First-principles data

monoclinic C10H4F3NO2S in #14 by HSE06+D3(BJ) -> calculated minimum direct band gap 3.925 eV
orthorhombic ScIn3AlN5 in #44, biaxially strained by +3% in the (001) plane by LDA -> calculated minimum direct band gap 0.802 eV
orthorhombic AgAu3Bi4O8 in #44 by HSE06 -> calculated minimum direct band gap 2.590 eV
Gd2S3-type Y2O3 in Pnma by HSE12 -> calculated minimum direct band gap 4.797 eV; vs expt.: Y2O3 (Ia-3): band gap 5.6 eV (approximate value)
SOBr2 in P21/m by v2-sregTM -> calculated minimum direct band gap 2.635 eV
monoclinic KRb5Cu2Br4 in #12, using the KRb5Au2Br4 cell parameters by HSE06 -> calculated minimum direct band gap 2.573 eV, G_VRH 5.78 GPa, Young's modulus (Voigt–Reuss–Hill average) 14.72 GPa, νH 0.272, longitudinal sound speed in the polycrystalline material 2.495 km/s, aggregate shear-wave velocity VS 1.396 km/s
tetragonal LaGaH4F2 in #139 by HSE06 -> calculated minimum direct band gap 3.795 eV, direction-averaged hole mass mh (harmonic mean) 0.489 m0
triclinic C22H12Se4 in #2 by DD-RSH-CAM -> calculated minimum direct band gap 3.149 eV
monoclinic Cu2SiSe3 in #9 by rVV10 -> calculated minimum direct band gap 0.277 eV
orthorhombic SnGeO4 in #65, biaxially strained by -2.4% in the (100) plane by sX-LDA -> calculated minimum direct band gap 3.263 eV
HfO2 in Pbcn, +1.5% uniaxial strain along [001], other dimensions held by r²SCAN -> calculated minimum direct band gap 5.254 eV; vs expt.: unstrained HfO2 (monoclinic, P21/c): smallest direct gap 5.61 eV (powder, 300 K, diffuse reflectance)
Hf2TiSe6 in C2/m, +0.5% uniaxial strain along [010] by r²SCAN+D3(BJ) -> calculated minimum direct band gap 0.277 eV
triclinic C6H22Cl4N2Sn in #2 by LDA -> calculated minimum direct band gap 4.352 eV
tetragonal NaCd2InSe4 in #121, using the AgCd2InSe4 cell parameters by MS0 -> calculated minimum direct band gap 1.575 eV
NaAu3HfTe4 in P-43m, +3.6% biaxial strain in the (001) plane by HSE06 -> calculated minimum direct band gap 1.540 eV, direction-averaged hole mass mh (harmonic mean) 0.371 m0, energy relative to the unstrained structure 12.35 meV/atom, average in-plane normal stress (+ tensile, − compressive) 1.676 GPa
monoclinic AuNCO in #6 by MGGAC -> calculated minimum direct band gap 1.037 eV